Computed values

vdW-DF3-opt1 predicts that NaCd2GaO4 (space group I-42m) has a calculated smallest direct gap of 0.945 eV. r²SCAN0 gives MgZn5S4Te2 (space group R3) a calculated smallest direct gap of 3.438 eV and a median energy of the optical transitions of 7.568 eV. HSE06 hybrid DFT predicts that 3R-CuCNS has a calculated smallest direct gap of 3.672 eV. Measurements on CuCNS (rhombohedral beta-CuCNS, R3m) find a smallest direct gap of 3.84 eV (film, UV-vis absorption). GW (G₀W₀@r²SCAN) gives monoclinic Ba3In2As2P2 (space group Cm) (-1.5% (001) biaxial strain) a calculated smallest direct gap of 0.966 eV. HSE06 hybrid DFT gives monoclinic CoBr3 (space group C2/m) a calculated smallest direct gap of 2.404 eV. DSH predicts that monoclinic GaBr2 (space group Cm) has a calculated smallest direct gap of 4.690 eV. r2SCAN meta-GGA predicts that orthorhombic Al8P7As (space group Fmm2) has a calculated smallest direct gap of 1.876 eV. evGW0@r²SCAN gives C16H2Br2F10N4 (space group P-1) a calculated smallest direct gap of 4.888 eV.